Compound; Space group; Case; Functional; Remark; Result; experiment
TiWAl; P-6m2, #187; -; PBE; -; atomic volume 16.0 Å³/atom; -
MoIrSiGe; Pmm2, #25; at 9 GPa; LAK; -; theoretical E_gap 0.00 eV; -
PtPdNi2; C2/m, #12; -; SevenNet-0 (machine-learned potential); -; formation energy per atom 0.00 eV per atom; -
Cd2HgS2Se; P3m1, #156; -; r2SCAN; -; "Hill shear modulus 15.59 GPa; isotropic Young's modulus in the Voigt–Reuss–Hill (VRH) scheme 42.85 GPa; single-crystal elastic constant C11 83.30 GPa; single-crystal elastic constant C12 45.90 GPa; single-crystal elastic constant C13 41.20 GPa"; -
ZrWMo4N6; P3m1, #156; +1.2% uniaxial strain along [1-100]; PET-MAD-S 1.6 (machine-learned potential); -; atomic volume 10.4 Å³/atom; -
Ti3Hf3C4Si2; P3m1; -; SevenNet-l3i5 (machine-learned potential); -; frequency of the lowest Γ-point optical mode (negative values denote imaginary frequencies) 52.62 cm-1; -
TiTaNb2N4; P3m1; -3% biaxial strain in the (0001) plane; PBEsol; -; "average DOS within approximately ±0.2 eV of the Fermi level 0.223 states/eV per atom; strain energy 44.83 meV/atom; ⟨σ∥⟩ (tension positive) -24.80 GPa"; -
rock-salt GeS; Fm-3m; at 15 GPa; PET-OMAD-S (machine-learned potential); -; atomic volume 16.2 Å³/atom; GeS (Pnma) at ambient pressure: volume = 20.48 Å³/atom (diffraction)
TbNiCu5; Pnma, #62; -; PBE; -; formation energy per atom -0.16 eV per atom; -
rutile GeO2; P42/mnm; -; PBEsol; -; theoretical smallest direct gap 2.006 eV; band gap = 4.68 eV (rutile, 10 K, optical absorption)
Ga2ScN3; P6_3mc, #186; -; PBE; -; atomic volume 12.7 Å³/atom; -
zinc pyroarsenate; C2/m, #12; +2% biaxial strain in the (010) plane, other dimensions held; PET-OMat-S (machine-learned potential); -; "strain energy 7.289 meV/atom; ⟨σ∥⟩ (tension positive) 4.423 GPa"; -
TaSnPt2Te8; P2/m; -; r2SCAN; doubtful: it relaxed to a cell whose proportions differ from the given one's by over 8%; average DOS within approximately ±0.4 eV of the Fermi level 0.495 states/eV per atom; -
sulfur; P3_221, #154; -0.75% biaxial strain in the (0001) plane; r2SCAN+D3(BJ); -; "a 7.480 Å; unit-cell parameter c 4.360 Å; ρ 2.268 g/cm^3; mean nearest-neighbour distance 2.056 Å; shortest S–X distance (X in the first shell) 2.053 Å; longest S bond length in the first coordination shell 2.064 Å"; unstrained S (native sulfur, orthorhombic, Fddd): density = 2.1 g/cm³ (specific gravity)
gallium phosphide; P6_3/mmc, #194; -; rev-vdW-DF2; -; atomic volume 24.7 Å³/atom; GaP (F-43m): volume = 20.24 Å³/atom (diffraction)
titanium dioxide; P6_222, #180; -; PBE; -; atomic volume 20.2 Å³/atom; TiO2 (P42/mnm): volume = 10.39 Å³/atom (diffraction)